formula & symmetry & case & method & remark & result & observed \\
\hline
tetragonal PtAu & P4/mmm, #123 & - & DFT (PBEsol) & - & V/N 15.9 A^3/atom & - \\
monoclinic WTaGe$_2$Si$_2$ & C2/m, #12 & - & DFT (PBE) & doubtful: it includes the strain energy of another functional's geometry & formation energy per atom -0.17 eV/atom & - \\
fluorite-type SrCl$_2$ & Fm$\bar{3}$m, #225 & - & HSE06@PBE & - & calculated smallest valence-to-conduction band gap at the same k-point 6.826 eV & band gap = 7.5 eV (Cl K and L2) \\
Ni4SiPd3 & Pm & spins alternating (010) planes & DFT-LDA & - & net magnetic moment μ 0.00 μB/atom & - \\
triclinic PtPdTe$_4$O$_{10}$ & P$\bar{1}$, #2 & - & DFT-LDA & doubtful: the gap is so narrow that the bands may be inverted & conduction-band effective mass 1.58 m_0 & - \\
orthorhombic SnSi$_3$O$_8$ & Cmmm, #65 & - & DFT-LDA & - & hole conductivity effective mass (directional harmonic mean) 1.389 m_0 & - \\
TaZrSi2 & R-3m & +2% biaxial strain in the (0001) plane & r2SCAN meta-GGA & - & V/N 18.4 A^3/atom & - \\
trigonal AlScSb$_2$ & P3m1, #156 & - & PET-OMat-S (machine-learned potential) & - & C$_{44}$ 5.13 GPa; polycrystalline Poisson's ratio ν (Hill average) 0.399; polycrystalline longitudinal sound velocity 3.720 km/s; transverse wave speed c$_T$ in a polycrystalline solid 1.526 km/s; θ$_D$^el 160.1 K & - \\
trigonal Ga$_3$P$_2$As & P$\bar{3}$m1, #164 & - & r2SCAN meta-GGA & - & calculated energy band gap 0.00 eV & - \\
tetragonal Fe$_2$CdO$_4$ & I4$_1$/amd, #141 & +2% equibiaxial strain in (001), other strain components zero & DFT (PBEsol) & - & calculated energy band gap 0.00 eV & unstrained Fe2CdO4 (Fd-3m): band gap = 2.3 eV \\
trigonal Cd$_3$SeTe$_2$ & P3m1, #156 & uniaxially strained by +0.5% along [1$\bar{1}$00] & PET-MAD-S 1.6 (machine-learned potential) & - & E$_{strain}$ 0.068 meV per atom; longitudinal stress in uniaxial tension (+) or compression (−) 0.158 GPa & - \\
RuNb2WC4 & Pmm2 & - & DFT (PBEsol) & - & mean density of states in a window of roughly ±0.2 eV centred on E$_F$ 0.414 states/eV per atom & - \\
VNb2CN2 & P3m1 & - & DFT (PBEsol) & - & mean density of states in a window of roughly ±0.2 eV centred on E$_F$ 0.534 states/eV per atom & - \\
hexagonal Zr$_3$P$_2$S$_3$ & P$\bar{6}$2m, #189 & - & PET-OMat-S (machine-learned potential) & - & frequency of the lowest Γ-point optical mode (negative values denote imaginary frequencies) 36.27 1/cm & - \\
trigonal Al$_3$As$_2$Sb & P3m1, #156 & - & r2SCAN meta-GGA & - & calculated smallest valence-to-conduction band gap at the same k-point 1.177 eV & - \\
monoclinic Al$_7$Mn$_5$La & C2, #5 & - & DFT (PBE) & - & highest spin magnetic moment among all atomic sites 2.620 Bohr magnetons & - \\
tetragonal Ni$_2$LuB$_2$C & I4/mmm, #139 & (001) biaxial strain, ε = +3% & DFT (PBEsol) & - & V/N 10.6 A^3/atom & - \\
monoclinic Ni$_2$Pt$_2$GeSi$_3$ & Pm, #6 & (010) biaxial strain, ε = -2.4% & DFT (PBEsol) & - & maximum first-shell bond length around nickel 2.834 angstrom; strain perpendicular to the (010) plane 2.906 % & - \\
spinel WNa$_2$O$_4$ & - & -4.5% [111] uniaxial strain, lateral dimensions fixed & r2SCAN meta-GGA & doubtful & conduction-band effective mass 5.07 m_0 & - \\
tetragonal GaBN$_2$ & P$\bar{4}$m2, #115 & - & GW (G0W0 from LDA) & - & calculated energy band gap 4.57 eV & - \\
monoclinic Al$_5$Cu$_6$ & C2/c, #15 & +3% equibiaxial strain in (001), other strain components zero & PET-OMAD-S (machine-learned potential) & - & E$_{strain}$ 17.56 meV per atom; average of the two in-plane principal stresses (tension taken as positive) 6.080 GPa & - \\
Ba2TiSnO6 & Pmm2 & - & GW (G0W0 from PBE) & - & calculated smallest valence-to-conduction band gap at the same k-point 3.638 eV & - \\
orthorhombic HgCuAgI$_4$ & P222, #16 & (100) biaxial strain, ε = +1.6% & GFN1-xTB (tight binding) & - & frequency of the lowest Γ-point optical mode (negative values denote imaginary frequencies) 42.63 1/cm & - \\
rhombohedral TiSiC$_2$ & R3m, #160 & uniaxially strained by +0.8% along [0001] & DFT (PBEsol) & doubtful & conduction-band effective mass 0.77 m_0 & - \\